Simulation summary

* Cd2Ag2K2Se3S in P1: r²SCAN m_e* 0.35 m₀
* lithium niobate-type magnesium titanate, ε_biax = +1% in the (10-10) plane: optPBE-vdW calculated band-gap energy 3.35 eV; vs measured: unstrained MgTiO3 (geikielite, R-3): band gap 3.7 eV
* IrMn2Ge in P4/mmm: HSE03 near-Fermi-level density of states (DOS, window half-width ≈ 0.2 eV) 0.414 states/eV per atom, spin polarization near the Fermi level -11.49 %, largest single-site spin moment (m_max) 4.089 μ_B
* epsilon-InAu3: r²SCAN cell length a 4.693 Å, lattice parameter b 6.021 Å, c-axis length 5.211 Å, mass density 15.92 g/cm3, average nearest-neighbor distance 2.912 Å, distance from indium to the closest atom in its first coordination shell 2.910 Å; vs measured: a = 4.746, b = 5.864, c = 5.168 Å (X-ray diffraction, on the paper's own axes)
* GaLuY2N in P4/mmm: OFR2 cell volume per atom 20.2 A^3/atom
* Ni2MoTi3 in P4/mmm: GGA-PBEsol (remark: without LO-TO splitting) maximum zone-center phonon frequency (no LO-TO splitting) 293 cm-1
* dicobalt nitride in Pnnm, ε_biax = +0.8% in the (001) plane: mBEEF cell volume per atom 8.8 A^3/atom; vs measured: unstrained Co2N (Pnnm): volume 9.52 Å³/atom (diffraction)
* W4Zn3CdO16 in P2: GGA-PBEsol (remark: without LO-TO splitting) maximum zone-center phonon frequency (no LO-TO splitting) 879 cm-1
* VPt in P4/mmm: TM near-Fermi-level density of states (DOS, window half-width ≈ 0.4 eV) 0.799 states/eV per atom
* VTa2N3 in Amm2: SevenNet-0 (machine-learned potential) E_form -0.97 eV atom⁻¹
* SnMnCd in P4/nmm: r2SCAN+rVV10 (remark: not the ground state) E_form -0.02 eV atom⁻¹
* Fr2AgAuS2 in C2/m: GAM ⟨ε_∞⟩ 4.074, zero-frequency electronic refractive index (directional average) 2.018